| Crystal | Space group | Theory | Remark | Result | experiment |
|---|---|---|---|---|---|
| triclinic CoAgPO₄ | P1̄ | r2SCAN+U | - | maximum atomic magnetic moment μ_max 2.61 μB; μ_0M 0.00 T; energy gain of the FM state over the most stable alternative spin configuration -4 meV per magnetic atom | - |
| triclinic Cr₇Ba₈TlF₄₀ | P1 | r2SCAN+U | the magnetic order is undecided | maximum atomic magnetic moment μ_max 2.38 μB; μ_0M 0.04 T; energy gain of the FM state over the most stable alternative spin configuration -0.6 meV per magnetic atom | - |
| hexagonal Bi₃Th₅ | P6₃/mcm | r2SCAN+rVV10 | the magnetic order is undecided | maximum atomic magnetic moment μ_max 0.14 μB; μ_0M 0.06 T; absolute value of the spin polarization at E_F 30 %; energy gain of the FM state over the most stable alternative spin configuration 3 meV per magnetic atom | - |
| triclinic MoSc₂₃Se₂₄S₂₄ | P1 | r²SCAN | the magnetic order is undecided | maximum atomic magnetic moment μ_max 1.90 μB; μ_0M 0.02 T; energy gain of the FM state over the most stable alternative spin configuration 0.0 meV per magnetic atom | - |
| NpHBr2 | P63/mmc | r2SCAN+rVV10 | - | maximum atomic magnetic moment μ_max 3.31 μB; μ_0M 0.00 T; energy gain of the FM state over the most stable alternative spin configuration -16 meV per magnetic atom | - |
| triclinic Sn₁₆Zn₁₅HfSb₁₆P₁₆ | P1 | r2SCAN+rVV10 | - | maximum atomic magnetic moment μ_max 0.40 μB; μ_0M 0.00 T; absolute value of the spin polarization at E_F 0.00 %; energy gain of the FM state over the most stable alternative spin configuration -7 meV per magnetic atom | - |
| TiAl3-type Pt₃V | - | r²SCAN | - | maximum atomic magnetic moment μ_max 1.37 μB; μ_0M 0.00 T; absolute value of the spin polarization at E_F 0.00 %; energy gain of the FM state over the most stable alternative spin configuration -21 meV per magnetic atom | saturation moment per atom = 0.025 μB (4.2 K, high-field magnetization to 150 kOe); Pt3V (phase not stated): ordered moment = 1 μB (for V, 1.7 K, atomically ordered) |
| orthorhombic BiGdSe₃ | Pnma | r2SCAN+rVV10 | - | maximum atomic magnetic moment μ_max 7.01 μB; μ_0M 0.00 T; energy gain of the FM state over the most stable alternative spin configuration -1 meV per magnetic atom | - |
| monoclinic CoMn₃B₄ | Pm | r²SCAN | - | maximum atomic magnetic moment μ_max 2.28 μB; μ_0M 1.20 T; absolute value of the spin polarization at E_F 31 %; energy gain of the FM state over the most stable alternative spin configuration 52 meV per magnetic atom | - |
| monoclinic Ni₅Te₄O₁₂Br₂ | C2/c | r2SCAN+U+rVV10 | - | maximum atomic magnetic moment μ_max 1.70 μB; μ_0M 0.00 T; energy gain of the FM state over the most stable alternative spin configuration -6 meV per magnetic atom | - |
| rhombohedral Cr₇Nb₆ | R3̄m | r²SCAN | the magnetic order is undecided | maximum atomic magnetic moment μ_max 1.23 μB; μ_0M 0.02 T; absolute value of the spin polarization at E_F 2 %; energy gain of the FM state over the most stable alternative spin configuration -3 meV per magnetic atom | - |
| SrV4O9 | P4/n | r2SCAN+U | the magnetic order is undecided | maximum atomic magnetic moment μ_max 0.70 μB; μ_0M 0.00 T; energy gain of the FM state over the most stable alternative spin configuration -3 meV per magnetic atom | - |
| InMo4O6 | P4/mbm | HSE | - | maximum atomic magnetic moment μ_max 0.27 μB; μ_0M 0.09 T | - |
| tetragonal CoLi₄H₅ | I4/m | r²SCAN | - | maximum atomic magnetic moment μ_max 1.44 μB; μ_0M 0.00 T; energy gain of the FM state over the most stable alternative spin configuration -154 meV per magnetic atom | - |
| rhombohedral Co₃Fe₄Si₃ | R3m | r²SCAN | - | maximum atomic magnetic moment μ_max 2.92 μB; μ_0M 1.20 T; absolute value of the spin polarization at E_F 100 %; energy gain of the FM state over the most stable alternative spin configuration 17 meV per magnetic atom | - |
| trigonal V₅Ba₅O₁₄ | P3̄m1 | r2SCAN+U | the magnetic order is undecided | maximum atomic magnetic moment μ_max 1.81 μB; μ_0M 0.23 T; energy gain of the FM state over the most stable alternative spin configuration 0.0 meV per magnetic atom | - |
| monoclinic ZrCrKS₄ | P2/m | r2SCAN+rVV10 | - | maximum atomic magnetic moment μ_max 2.74 μB; μ_0M 0.00 T; energy gain of the FM state over the most stable alternative spin configuration -10 meV per magnetic atom | - |
| cubic PdMnAs | F4̄3m | r²SCAN | - | maximum atomic magnetic moment μ_max 4.10 μB; μ_0M 0.92 T; absolute value of the spin polarization at E_F 49 %; energy gain of the FM state over the most stable alternative spin configuration 113 meV per magnetic atom | - |
| orthorhombic Bi₂CoTb₅ | Pnma | r²SCAN | 4f moments left out; the magnetic order is undecided | maximum atomic magnetic moment μ_max 0.99 μB; μ_0M 0.02 T; absolute value of the spin polarization at E_F 50 %; energy gain of the FM state over the most stable alternative spin configuration 3 meV per magnetic atom | - |
| cubic VSc₃O₆ | Ia3̄ | r²SCAN | the magnetic order is undecided | maximum atomic magnetic moment μ_max 1.53 μB; μ_0M 0.00 T; energy gain of the FM state over the most stable alternative spin configuration 0.0 meV per magnetic atom | - |
| orthorhombic Co₂Ge (dicobalt germanide) | Pnma | r²SCAN | - | maximum atomic magnetic moment μ_max 1.20 μB; μ_0M 0.58 T; absolute value of the spin polarization at E_F 45 %; energy gain of the FM state over the most stable alternative spin configuration 5 meV per magnetic atom | - |
| orthorhombic AgOF | Immm | r2SCAN+rVV10 | - | maximum atomic magnetic moment μ_max 0.47 μB; μ_0M 0.00 T; energy gain of the FM state over the most stable alternative spin configuration -24 meV per magnetic atom | - |
| cubic CdHgAc₂ | Fm3̄m | r²SCAN | the magnetic order is undecided | maximum atomic magnetic moment μ_max 0.09 μB; μ_0M 0.04 T; absolute value of the spin polarization at E_F 40 %; energy gain of the FM state over the most stable alternative spin configuration 3 meV per magnetic atom | - |
| Fe7Ni5 | Cmmm | r²SCAN | - | maximum atomic magnetic moment μ_max 3.02 μB; μ_0M 2.03 T; absolute value of the spin polarization at E_F 60 %; energy gain of the FM state over the most stable alternative spin configuration 45 meV per magnetic atom | - |
| triclinic W₁₂Al₇NiO₄₈ | P1 | PBE0 | the magnetic order is undecided | maximum atomic magnetic moment μ_max 2.23 μB; μ_0M 0.03 T | - |
| monoclinic V₄FeNiO₁₂ | C2/m | r²SCAN | - | maximum atomic magnetic moment μ_max 3.30 μB; μ_0M 0.00 T; energy gain of the FM state over the most stable alternative spin configuration -2 meV per magnetic atom | - |
| FeCuAl | P4/nmm | r²SCAN | - | maximum atomic magnetic moment μ_max 2.48 μB; μ_0M 0.73 T; absolute value of the spin polarization at E_F 33 %; energy gain of the FM state over the most stable alternative spin configuration 9 meV per magnetic atom | - |
| Pb7InZr8O24 | P1 | B3LYP | the magnetic order is undecided | maximum atomic magnetic moment μ_max 0.15 μB; μ_0M 0.02 T | - |
| Sc5ZrC4 | C2/m | r²SCAN | - | maximum atomic magnetic moment μ_max 0.09 μB; μ_0M 0.08 T; absolute value of the spin polarization at E_F 33 % | - |
| MgSc7Cr8Te8O48 | P-1 | r2SCAN+U | the magnetic order is undecided | maximum atomic magnetic moment μ_max 2.41 μB; μ_0M 0.16 T; absolute value of the spin polarization at E_F 100 %; energy gain of the FM state over the most stable alternative spin configuration -4 meV per magnetic atom | - |
| triclinic Fe₂Mn₄Li₃O₁₂ | P1̄ | r²SCAN | - | maximum atomic magnetic moment μ_max 3.89 μB; μ_0M 0.17 T; energy gain of the FM state over the most stable alternative spin configuration -60 meV per magnetic atom | - |
| cubic TcCd₂₄Hg₇Te₃₂ | P4̄3m | r2SCAN+rVV10 | - | maximum atomic magnetic moment μ_max 3.44 μB; μ_0M 0.00 T; energy gain of the FM state over the most stable alternative spin configuration -4 meV per magnetic atom | - |